Simulation summary

ScInBi2O6 (space group R3), shear strain of +6.75% between the [0001] and [11-20] directions
functional: DFT (LDA)
remark: doubtful
CBM effective mass: 0.79 m₀

A15 Ti3Ir, under uniaxial strain of -1.6% in the [111] direction
functional: DFT-PBE
remark: without LO-TO splitting
maximum zone-center phonon frequency (no LO-TO splitting): 321 1/cm

La2ScTl9 (space group P-3m1), with the lattice vectors of La2ScIn9
functional: DFT-PBEsol
mean NN distance: 3.205 Å
mean bond length between the Tl site and its 12 nearest neighbours: 3.272 Å

TlBiSe2 (space group R-3m)
functional: DFT-PBE
theoretical direct band gap: 0.245 eV

orthorhombic tridymite (SiO2) (space group C2221), under uniaxial strain of +4.5% in the [010] direction
functional: HSE06+D3(BJ)-ATM
theoretical direct band gap: 7.236 eV
measured: unstrained SiO2 (P42/mnm): optical gap = 8.75 eV (single crystal, 290 K, optical absorption threshold)

TaNb2CN2 (space group Imm2), +2% (010) biaxial strain, out-of-plane dimension fixed
functional: DFT-PBE
theoretical band gap Eg: 0.00 eV

BP (space group F-43m), with the lattice vectors of BAs
functional: rev-vdW-DF2
isotropic Poisson ratio (VRH): -0.019
polycrystalline P-wave velocity: 9.626 km/s
aggregate shear-wave velocity VS: 6.871 km/s
θD^el: 920.9 K
measured: unstrained BP (F-43m): Poisson's ratio = 0.19, Debye temperature = 985 K

Na4FeO3 (space group Cc), under uniaxial strain of +2% in the [001] direction
functional: hybrid DFT (HSE06)
magnetization M: 0.50 μ_B/atom

KScTi2O6 (space group I-42m)
functional: DFT-PBE
remark: doubtful: it includes the strain energy of another functional's geometry
formation energy per atom: -2.85 eV/atom

Li2VBiO6 (space group R3), ε_biax = +2% in the (0001) plane
functional: GLLB-SC
theoretical band gap Eg: 2.60 eV

HfSi7C8 (space group Pm)
functional: TPSS
theoretical direct band gap: 1.901 eV

3R-WS2, under uniaxial strain of -1% in the [0001] direction
functional: GFN1-xTB (tight binding)
mean atomic volume: 16.8 Å^3/atom
measured: unstrained WS2 (R3m): volume = 17.74 Å³/atom (diffraction)

W6AlSiC4 (space group P-6m2), under uniaxial strain of +2% in the [1-100] direction
functional: DFT (r2SCAN)
density of states N(E) averaged over approximately EF ± 0.4 eV: 0.575 states/eV per atom

cubic perovskite YRh3B
functional: DFT (r2SCAN)
lattice parameter a: 4.179 Å
crystal density: 9.296 g/cc
mean NN distance: 2.262 Å
distance from boron to the closest atom in its first coordination shell: 2.089 Å
distance from boron to the furthest atom in its first coordination sphere: 2.089 Å
measured: a = 4.165 Å (300 K, powder X-ray diffraction)

W6PtCu (space group Pm-3)
functional: DFT-PBEsol
crystal density: 18.73 g/cc
mean NN distance: 2.529 Å
lattice parameter a: 4.943 Å
mean bond length between the Cu site and its 12 nearest neighbours: 2.758 Å

B2 ScAg
functional: optB88-vdW
formation energy per atom: -0.32 eV/atom
measured: formation enthalpy = -52.5 kJ/mol

Ga4Se3S (space group Pm)
functional: SevenNet-l3i5+D3(BJ) (machine-learned potential)
mean atomic volume: 23.8 Å^3/atom

PbMn2GeO6 (space group P4mm)
functional: DFT (LDA)
magnetization M: 0.60 μ_B/atom

Hg2SSe (space group P3m1), -2.25% biaxial strain in the (0001) plane
functional: Stillinger-Weber (force field)
strain energy Es: 8.546 meV atom⁻¹
⟨σ∥⟩ (tension positive): -2.327 GPa

Sn2GeSi (space group R3m), +3.6% biaxial strain in the (0001) plane
functional: DFT-PBE
strain perpendicular to the (0001) plane: -1.698 %

Nb7NiSi8 (space group Pm)
functional: MACE-MPA-0 (machine-learned potential)
mean atomic volume: 15.0 Å^3/atom

Ni2Co21B6 (space group Fm-3m)
functional: MACE-MPA-0 (machine-learned potential)
polycrystalline shear modulus in the Voigt-Reuss-Hill approximation: 96.93 GPa
E_Hill: 254.7 GPa
C11: 346.3 GPa
C12: 169.3 GPa
C44: 103.0 GPa
isotropic Poisson ratio (VRH): 0.314

MnI2, 2D sheet
functional: DFT-PBEsol
remark: not the ground state
IP: 5.26 eV

Ga7AlP3As5 (space group Cm), ε_biax = -1.6% in the (001) plane
functional: PBE0@PBE
theoretical direct band gap: 2.437 eV

wurtzite GaP (space group P63mc), +2.4% uniaxial strain along [11-20]
functional: PW91
theoretical band gap Eg: 1.12 eV
measured: GaP (wurtzite, P63mc): band gap = 2.13 eV (nanostructure, 4 K)

SnSb2Se2Te2 (space group R-3m), ε_biax = +0.8% in the (0001) plane
functional: DFT (r2SCAN)
mean atomic volume: 28.8 Å^3/atom

BN (space group P-6m2)
functional: B3PW91
theoretical band gap Eg: 6.03 eV
measured: optical gap = 6.04 eV (deep-UV cryogenic micro-photoluminescence of the exciton)

BaSr2Ti3O9 (space group P-3m1), +0.75% biaxial strain in the (0001) plane
functional: DFT-PBEsol
strain perpendicular to the (0001) plane: -0.454 %

BaSrNb2O6 (space group P4/mmm)
functional: DFT (LDA)
DOS at EF: 0.237 states/eV per atom

WZrS4, sheet, +1% uniaxial strain in its plane, at right angles to a shortest lattice vector, other dimensions held
functional: DFT-PBE
mean NN distance: 2.462 Å
distance between the outermost atomic planes: 3.191 Å
distance from sulfur to the closest atom in its first coordination shell: 2.443 Å
distance from sulfur to the furthest atom in its first coordination sphere: 2.638 Å

Ca3BiCl3 (space group Pm-3m)
functional: DFT-PBEsol
CBM effective mass: 0.42 m₀

B2NAs (space group Amm2)
functional: GFN1-xTB (tight binding)
remark: doubtful: it relaxed to a cell whose proportions differ from the given one's by over 8%
mean atomic volume: 11.6 Å^3/atom